{"compound": "polar Pca2₁ Hf₀.₅Zr₀.₅O₂ containing Sc on 6.25% of cation sites together with compensating O-site vacancies on 1.56% of O sites", "system": "(111) film at -3% biaxial strain, one quasi-random Hf15Zr15Sc2O63 cell", "method": "r²SCAN", "remark": "not checked against measurements", "cell parameter a [Å]": 5.183, "unit-cell edge b [Å]": 4.999, "cell length c [Å]": 5.053}
{"compound": "Mg/Si co-substituted wurtzite GaN with cation-site fractions of 16.7% Mg and 16.7% Si", "system": "(0001) film at 0% biaxial strain, one quasi-random Ga32Mg8Si8N48 cell", "method": "LDA", "remark": "not checked against measurements", "cell parameter a [Å]": 3.143, "cell length c [Å]": 5.093}
{"compound": "Al₃Nb", "space_group": "No. 139", "system": "D022 structure", "method": "RPBE", "unit-cell edge length a [Å]": 3.874, "cell length c [Å]": 8.680}
{"compound": "layered hexagonal (held flat) Al0.75Sc0.25N with B on 8.33% of the cation sites", "system": "clamped to the wurtzite phase's (0001) plane at +1% biaxial strain, one quasi-random Al32Sc12B4N48 cell", "method": "r²SCAN+rVV10", "remark": "not checked against measurements", "cell parameter a [Å]": 3.238, "cell length c [Å]": 4.502}
{"compound": "AgO", "space_group": "No. 131", "method": "PBEsol", "unit-cell edge length a [Å]": 3.229, "cell length c [Å]": 5.480}
{"compound": "polar orthorhombic (Pca21) ZrO2 with Gd on 6.25% of the cation sites and compensating vacancies on 1.56% of the O sites", "system": "stress-free, one quasi-random Zr30Gd2O63 cell", "method": "HSE06", "remark": "not checked against measurements", "cell parameter a [Å]": 5.275, "unit-cell edge b [Å]": 5.085, "cell length c [Å]": 5.123}
{"compound": "ScGe", "space_group": "Cmcm", "method": "r²SCAN", "unit-cell edge length a [Å]": 4.0125, "unit-cell edge length b [Å]": 10.0843, "cell length c [Å]": 3.7679, "experiment": "a = 4.007, b = 10.06, c = 3.762 Å (powder, diffraction, on the paper's own axes)"}
{"compound": "perovskite CaTiO3 with 1 Hf for Ti in 8 formula units", "system": "stress-free, space group P1, pseudocubic axes a ≤ b ≤ c", "method": "LDA", "remark": "not checked against measurements", "lattice parameter along the a axis [Å]": 3.780, "cell parameter along the b axis [Å]": 3.795, "unit-cell dimension c [Å]": 3.798, "cell volume divided by the number of formula units [Å^3]": 54.46, "average cation–anion–cation bond angle between linked octahedra [deg]": 151.7, "maximum deviation of the cell angles from 90° [deg]": 1.4}
{"compound": "zb-Al₀.₈₃Sc₀.₁₇N:In with In on 4.17% of cation sites", "system": "stress-free, one quasi-random Al38Sc8In2N48 cell", "method": "LDA", "remark": "not checked against measurements", "cell parameter a [Å]": 4.443}
{"compound": "zinc blende Al0.67Sc0.33N with compensating vacancies on 4.17% of the cation sites and compensating vacancies on 4.17% of the N sites", "system": "stress-free, one quasi-random Al30Sc16N46 cell", "method": "PBEsol", "cell parameter a [Å]": 4.529}
{"compound": "layered hexagonal (held flat) Al0.67Sc0.33N with Mg on 12.5% of the cation sites and compensating vacancies on 4.17% of the N sites", "system": "stress-free, one quasi-random Al26Sc16Mg6N46 cell", "method": "r²SCAN", "remark": "not checked against measurements", "cell parameter a [Å]": 3.483, "cell length c [Å]": 4.302}
{"compound": "rocksalt-structured AlN with 16.7% of its cation sites taken by Mg and 16.7% by Zr", "system": "stress-free, one quasi-random Al32Mg8Zr8N48 cell", "method": "r²SCAN", "remark": "not checked against measurements", "cell parameter a [Å]": 4.214}
{"compound": "(Al, F) co-doped anatase TiO₂ (1 Al_Ti + 1 F_O in 8 f.u.)", "system": "lowest arrangement found, stress-free, space group Cm, the ideal anatase cell's axes a ≤ b", "method": "r²SCAN+rVV10", "remark": "not checked against measurements", "lattice parameter along the a axis [Å]": 3.757, "cell parameter along the b axis [Å]": 3.765, "unit-cell dimension c [Å]": 9.490, "cell volume divided by the number of formula units [Å^3]": 33.55, "maximum deviation of the cell angles from 90° [deg]": 0.1}
{"compound": "zinc blende AlN with Ca on 4.17% of the cation sites and Ta on 2.08% of the cation sites", "system": "stress-free, one quasi-random Al45Ca2TaN48 cell", "method": "r²SCAN", "remark": "not checked against measurements", "cell parameter a [Å]": 4.416}
{"compound": "Ru₄LaB₄", "space_group": "No. 86", "method": "r²SCAN", "unit-cell edge length a [Å]": 7.562, "cell length c [Å]": 3.990, "experiment": "a = 7.541, c = 4.012 Å (single crystal, single-crystal diffraction)"}
{"compound": "Be/Si co-substituted wurtzite GaN with cation-site fractions of 12.5% Be and 12.5% Si", "system": "stress-free, one quasi-random Ga36Be6Si6N48 cell", "method": "PBEsol", "remark": "not checked against measurements", "cell parameter a [Å]": 3.109, "cell length c [Å]": 5.067}
{"compound": "layered hexagonal phase of AlN containing zinc at 8.33% and silicon at 8.33% of the cation sites, constrained to stay flat", "system": "clamped to the wurtzite phase's (0001) plane at +1% biaxial strain, one quasi-random Al40Zn4Si4N48 cell", "method": "r²SCAN+rVV10", "remark": "not checked against measurements", "cell parameter a [Å]": 3.132, "cell length c [Å]": 4.404}
{"compound": "Ru₂BaP₂", "space_group": "No. 139", "method": "r²SCAN", "unit-cell edge length a [Å]": 4.034, "cell length c [Å]": 12.248}
{"compound": "Mg", "space_group": "No. 139", "method": "PBEsol", "remark": "the lattice has imaginary phonons at 295 K in one or more functionals", "unit-cell edge length a [Å]": 3.600, "cell length c [Å]": 3.4706}
{"compound": "anatase TiO2 with 1 Zn for Ti and 1 O vacancy in 8 formula units", "system": "lowest arrangement found, stress-free, space group Cm, the ideal anatase cell's axes a ≤ b", "method": "LDA", "remark": "not checked against measurements", "lattice parameter along the a axis [Å]": 3.665, "cell parameter along the b axis [Å]": 3.837, "unit-cell dimension c [Å]": 9.861, "cell volume divided by the number of formula units [Å^3]": 34.65, "maximum deviation of the cell angles from 90° [deg]": 1.7}
{"compound": "rutile TiO2", "system": "(101) film clamped to the lattice of RhO2, space group P21/c, the ideal rutile cell's axes", "method": "r²SCAN+rVV10", "remark": "not checked against measurements", "lattice parameter along the a axis [Å]": 4.603, "cell parameter along the b axis [Å]": 4.472, "unit-cell dimension c [Å]": 2.961, "cell volume divided by the number of formula units [Å^3]": 30.48, "maximum deviation of the cell angles from 90° [deg]": 0.9}
{"compound": "wurtzite Ga₀.₇₅Sc₀.₂₅N doped with 8.33% Lu on the cation sites", "system": "stress-free, one quasi-random Ga32Sc12Lu4N48 cell", "method": "HSE06", "remark": "not checked against measurements", "cell parameter a [Å]": 3.323, "cell length c [Å]": 5.209}
{"compound": "Hf₀.₅Zr₀.₅O₂ (polar orthorhombic, Pca2_1) co-doped with Al on 12.5% and Ce on 6.25% of cation sites, with charge-compensating vacancies on 3.12% of the O sublattice", "system": "stress-free, one quasi-random Hf13Zr13Al4Ce2O62 cell", "method": "r²SCAN", "remark": "not checked against measurements", "cell parameter a [Å]": 5.269, "unit-cell edge b [Å]": 5.010, "cell length c [Å]": 5.088}
{"compound": "polar orthorhombic (Pca21) ZrO2 with Fe on 12.5% of the cation sites and compensating vacancies on 3.12% of the O sites", "system": "stress-free, one quasi-random Zr28Fe4O62 cell", "method": "PBEsol", "remark": "not checked against measurements", "cell parameter a [Å]": 5.251, "unit-cell edge b [Å]": 5.035, "cell length c [Å]": 5.069}